Q: What does revPBE give for K4 Nb6 O17 [Pna2₁, No. 33]?
A: The computed minimum direct energy gap is 2.82 eV.
As measured, it has a band gap of 3.3 eV.

Task: estimate the r2SCAN+D3 result for C15 HfZn₂ [Fd3̄m, No. 227].
Answer: V/N 15.8 A^3/atom
In the lab, HfZn2 (Fd-3m) shows a volume of 16.34 Å³/atom (diffraction).